RbKCrBr4 [P21] / r²SCAN+rVV10 / maximum local moment m_max 3.54 Bohr magnetons / spontaneous magnetization 0.00 T / magnetic energy difference ΔE = E_other − EFM (lowest-energy other order) -1 meV per magnetic atom
LaAc3Fe4O12 [Pm] / r²SCAN+U / D_calc 8.15 g cm⁻³ / E_hull (compound itself excluded from the hull) 3 meV atom⁻¹
Ti2OTe2 [I4/mmm] / DFT-LDA / heat of formation -1.6 eV atom⁻¹
Cs8Lu3Al5O16 [P2_1] / r²SCAN / V/N 19 A^3/atom
ZnMn3F8 [C222] / r²SCAN+U+rVV10 / calculated minimum direct band gap 3.22 eV
SrPd5H6 [P3m1] / r²SCAN / heat of formation -0.3 eV atom⁻¹
Co2(PO4)(OH) [Cc] / r²SCAN+U / calculated minimum direct band gap 3.33 eV
Tl2PdF6 [Fm-3m] / DD-r²SCANH with spin-orbit coupling / bandgap difference (lowest direct − fundamental, DD-r2SCANH) 0.00 eV
LiYMgNiAl2 [Cmcm] / GGA-PBE / net magnetization 0.0 μB per atom
LiNbO3-type PbNiO3 / r²SCAN+U / net magnetization 0.0 μB per atom
EuCl3 [P6_3/m] / r²SCAN / net magnetization 1.5 μB per atom
LuYCu2Te4 [P2/m] / r²SCAN+rVV10 / heat of formation -1.0 eV atom⁻¹
TlBiP2S6 [P2_1] / GGA-PBE / calculated minimum direct band gap 2.11 eV [experimental value: band gap 1.81 eV (optical)]
Sr2OsSbO6 [P2_1/c] / r²SCAN / calculated energy band gap 0.3 eV
K2Mn3CuP3 [P4/nmm] / r²SCAN / V/N 20 A^3/atom
MgSnF6 [R-3] / the RPA on the volume (on PBEsol's orbitals) / volume in the random-phase approximation 13.30 A^3/atom
NaAgCuFeO4 [P3m1] / r²SCAN+U / V/N 11 A^3/atom
cubic TiP2O7 [Pa-3] / r²SCAN / D_calc 2.73 g cm⁻³ / E_hull (compound itself excluded from the hull) 26 meV atom⁻¹ / cohesive energy per atom 5.80 eV atom⁻¹ [experimental value: TiP2O7 (cubic, Pa-3): density 3.106 g/cm³ (x-ray data)]
CsGaHP3O10 [C2] / DD-r²SCANH with spin-orbit coupling / calculated energy band gap 9.6 eV
RaBa2Cl6 [P-3m1] / HSE / calculated minimum direct band gap 6.85 eV
FeVO3F [Cc] / r²SCAN+U / net magnetization 0.0 μB per atom
BiTaO4 [P2_12_12] / HSE / net magnetization 0.0 μB per atom
FePO4 [Cc] / r²SCAN+U / heat of formation -2.2 eV atom⁻¹ [experimental value: FePO4 (phase not stated): formation enthalpy -299.6 kcal/mol (298 K)]
K2BiAs [P2_12_12_1] / HSE / calculated minimum direct band gap 1.04 eV
Sr2TaMoO6 [I4/m] / r²SCAN / D_calc 6.99 g cm⁻³ / E_hull (compound itself excluded from the hull) 6 meV atom⁻¹ / cohesive energy per atom 6.40 eV atom⁻¹
chalcopyrite AgAlSe2 / an optimally tuned hybrid (PBE-based) / tuned fraction of short-range exact exchange 35.6 % / second central moment of the Wannier function used in the tuning procedure 2.39 Å²
KLaSiS4 [P21] / r²SCAN / V/N 26 A^3/atom
LiMoF4 [C222_1] / r²SCAN+U / net magnetization 0.0 μB per atom
Ca2LaPbN [P4/mmm] / GGA-PBE / V/N 25 A^3/atom
LiSr2AuP2 [Pmma] / HSE / calculated minimum direct band gap 0.94 eV
AgScTe2 [R-3m] / HSE / calculated energy band gap 1.0 eV
CaNi2Pt3 [P6/mmm] / r²SCAN / D_calc 12.54 g cm⁻³ / cohesive energy per atom 5.24 eV atom⁻¹ / electronic DOS g(EF) 0.581 per eV per atom